[GGA-PBEsol] TiAg₃ [Pm-3m], (111) face, 7.1 Å film: mean nearest-neighbour distance = 2.846 Å, extent of the slab's atomic coordinates along the surface normal = 4.665 Å, shortest interatomic contact = 2.840 Å
[vdW-DF2] VTiCN [R3m], (11-20) face, 5.8 Å film (remark: doubtful: it includes the strain energy of another functional's geometry): surface energy = 2.47 J m-2
[HSE06] OsSb₂ [Pnnm]: calculated band gap E_g = 0.85 eV; vs experiment: optical gap 0.21 eV (at 298 K, by diffuse reflectance)
[SevenNet-l3i5 (machine-learned potential)] Eu₄Cl₅F₃ [P-43m]: largest normal-mode wavenumber at the simulation cell's Brillouin-zone center = 240.5 cm^-1
[GGA-PBE] In₃Al₂P₃As₂ [Cm], (010) face, 4.1 Å film: E_vac − E_VBM = 5.36 eV
[MACE-MPA-0 (machine-learned potential)] In2Ga2As3Sb [R3m]: c44 = 20.44 GPa
[PET-OMat-S (machine-learned potential)] MnP-type NiSi [Pnma], (001) face, 5.6 Å film: surface energy = 1.79 J m-2
[GGA-PBE] Hg-1223 (HgBa₂Ca₂Cu₃O₈), neutral V_Ca, 32-atom cell, from the pure elements (remark: doubtful): formation energy E_f = 7.30 eV
[LDA] H2FeSO5 [C2/c], N substituting for O (4-fold site), 1 in 20: cell parameter a = 6.614 Å, unit-cell parameter b = 7.846 Å, unit-cell edge length c = 7.073 Å, average bond length at the dopant site (2 nearest neighbors) = 1.037 Å, atomic volume change ΔΩ/Ω_0 = -3.110 %
[AM05] CsRb₃Au₄ [P4/mmm]: calculated largest eigenvalue gap in the neighborhood of the Fermi level = 0.370 eV, calculated electronic gap between occupied and empty levels = 0.370 eV
[HSEsol] CdHgSeTe [P3m1], (11-20) face, 8.9 Å film: conduction band minimum below the vacuum level = 4.30 eV
[HSEsol] CrN [I4/mmm], S_N, 1 in 16: net μ_spin per cell = 0.116 Bohr magnetons, largest local magnetic moment (spin contribution) = 2.416 Bohr magnetons
[MACE-MPA-0 (machine-learned potential)] MnCoSeTe [P3m1], (11-20) face, 8.0 Å film: surface energy = 0.35 J m-2
[r²SCAN] HfZr₃N₄ [Imm2]: formation energy from the elements = -1.89 eV/atom
[GGA-PBE] Al₄AsN₃ [P-43m], Si_N, 1 in 12: average bond length at the dopant site (4 nearest neighbors) = 2.533 Å, atomic volume change ΔΩ/Ω_0 = 1.509 %
[r²SCAN] cubic NbC, (001) face, 9.0 Å film: mean density of states in a window of roughly ±0.2 eV centred on E_F = 0.352 states/eV per atom
[GGA-PBEsol] Pb2TeS [P4/mmm], neutral Te-on-Pb antisite (next to 2 S and 4 Te), 32-atom cell: mean radial shift ⟨Δr⟩ of the defect's first neighbours (negative if inward) = 0.020 Å, maximum host-atom displacement = 0.205 Å
[GGA-PBE] SnGeO₄ [P-42₁m], (100) face, 9.2 Å film: conduction band minimum below the vacuum level = 6.19 eV
[PET-MAD-S 1.6 (machine-learned potential)] rutile (TiO₂), (110) face, 13.0 Å film: surface energy = 0.60 J m-2; vs experiment: TiO2 (rutile, P42/mnm): mean surface energy 2.2 J/m² (calorimetry)
[PET-OMAD-S (machine-learned potential)] HfSTe [P6₃mc] (remark: doubtful: it includes the strain energy of another functional's geometry): formation energy from the elements = -1.07 eV/atom
[PBE+D3(BJ)] In₃GaSe₄ [P3m1], P_Se (site 1 of 4), 1 in 16: calculated electronic gap between occupied and empty levels = 0.000 eV
[PET-OMAD-S+D3(BJ) (machine-learned potential)] Cu₄BrCl₃ [P-43m]: G_H = 8.46 GPa, VRH-averaged elastic modulus E = 24.37 GPa, largest normal-mode wavenumber at the simulation cell's Brillouin-zone center = 269.3 cm^-1, mixing enthalpy with respect to F-43m CuCl and F-43m CuBr = 1.102 meV/atom, ν_H = 0.440, longitudinal wave speed c_L in a polycrystal = 3.999 km/s
[r²SCAN] Sc3BIn [R-3m], N substituting for B, 1 in 7 (remark: doubtful: it includes the strain energy of another functional's geometry): substitution energy = -4.23 eV
[GGA-PBEsol] Sr₄Au₄AsPBi₂ [Imm2], neutral V_Bi, 24-atom cell, from the pure elements (remark: doubtful): formation energy E_f = 1.27 eV